Crystal; Space group; System; Method; Remark; Result; observed
Hf3TaRh; I4mm, tetragonal; -; r²SCAN; -; energy of formation -0.3 eV/atom; -
Ba3Mn2As2Te2; I4/mmm, tetragonal; transition: Néel; HSE06 fit to orders, Monte Carlo; -; Néel temperature by the fit to orders in HSE06 317 K; -
Ni2NbSi; I4/mmm, tetragonal; -; r²SCAN; -; volume 13 Å³/atom; -
Ca2TiSe4; P1, triclinic; -; r²SCAN; -; volume 26 Å³/atom; -
SrSiF6·2H2O; C2/m, monoclinic; -; G0W0 from r2SCAN; -; computed excess of the least direct gap over the band gap by G0W0, before the exciton 0.11 eV; -
spinel CuZr2S4; -; -; r²SCAN; -; net moment 0.0 μB/atom; -
Sc2O2(SeO3); P-1, triclinic; -; r2SCAN+rVV10; -; "density 3.94 g/cm³; energy above competing phases 68 meV/atom; cohesive energy 5.90 eV/atom"; -
TaNbC2; R-3m, rhombohedral; -; r2SCAN, Reuss's bound at 300 K; -; Reuss bulk modulus at 300 K by r2SCAN 313.6 GPa; -
CrRu3Ga2; P-3m1, trigonal; -; r²SCAN; -; net moment 0.3 μB/atom; -
Lu2FeCoC2; P-4m2, tetragonal; -; r²SCAN; -; energy of formation -0.3 eV/atom; -
Mo2Mn2Fe2Si5; Ibam, orthorhombic; -; r²SCAN; -; "density 6.80 g/cm³; cohesive energy 4.93 eV/atom; states at Fermi level 0.60 per eV per atom"; -
NiInO3; P21/c, monoclinic; -; r2SCAN+U; -; energy of formation -1.4 eV/atom; -
Ni2SnO5; C2/c, monoclinic; -; r2SCAN+U+rVV10; -; energy of formation -1.3 eV/atom; -
FeO; C2/c; -; r2SCAN+U; -; volume 10 Å³/atom; FeO (R-3m): volume = 10.04 Å³/atom (12 K, diffraction)
NbSe; P4/nmm, tetragonal; -; r2SCAN+rVV10; -; volume 19 Å³/atom; -
InTa3N6; P-31m; -; r²SCAN; -; "density 9.11 g/cm³; energy above competing phases 339 meV/atom; cohesive energy 6.20 eV/atom"; -
gamma-Cu2V2O7; -; -; r2SCAN+U; -; volume 12 Å³/atom; volume = 12.24 Å³/atom (diffraction)
Ti3CrCo6Si2; P3m1; (01-11) surface; r²SCAN; -; surface energy 2.6 J/m2; -
K2CuBi; Cmcm, orthorhombic; -; HSE; -; "computed least direct gap 1.62 eV; computed band gap with spin-orbit coupling 1.24 eV"; -
MgPdCu; I4/mmm; -; r²SCAN; -; energy of formation -0.3 eV/atom; -
TiRuTeO7; P21, monoclinic; -; r2SCAN+rVV10; -; computed band gap 0.5 eV; -
FeZrO4; Pc, monoclinic; -; r2SCAN+U; -; density 5.41 g/cm³; -
SrCd2O3; Immm; -; r²SCAN; -; bulk modulus 123 GPa; -
Co2Be; I4/mcm, tetragonal; -; GGA-PBEsol; -; bulk modulus 210 GPa; -
Mn2CoGa; P4/mmm; (100) surface; r²SCAN; -; surface energy 1.9 J/m2; -
As4Te4; P21/c; (010) surface; r2SCAN+rVV10; -; surface energy 0.2 J/m2; -
Sm2CrNiSi4; Pmmn, orthorhombic; double counting: fixed, bands: r2scan, kelvin: 600; r2SCAN+DMFT at 600 K with a fixed double counting; 4f levels left out; magnetic ions' share of the states at the poorer edge of the gap by DMFT, taken as 0 if there is no gap or a wide band sets it 0.00 %; -
WB; I41/amd, tetragonal; -; r²SCAN; -; "density 11.10 g/cm³; cohesive energy 6.24 eV/atom; states at Fermi level 0.47 per eV per atom"; "WB (phase not stated): density = 16 g/cm³ (tetragonal); WB (tetragonal, I41/amd): cohesive energy = 7.73 eV per atom (atomization energy from thermochemical data at 298 K)"
Mn4IrCu3; P4mm, tetragonal; -; r²SCAN; -; volume 13 Å³/atom; -
BaSrCa2Re4O12; P42mc, tetragonal; -; HSE; -; "largest atomic moment 1.31 μB; magnetisation 0.00 T; lead of parallel spins over the best other order -378 meV per magnetic atom"; -
Ruddlesden-Popper Sr2ZrO4; I4/mmm; -; r²SCAN; -; "density 5.07 g/cm³; energy above competing phases 34 meV/atom; cohesive energy 6.33 eV/atom"; -
Bi2PdHfSe6; P21/c, monoclinic; -; r2SCAN+rVV10; -; "density 7.53 g/cm³; energy above competing phases 84 meV/atom; cohesive energy 3.92 eV/atom"; -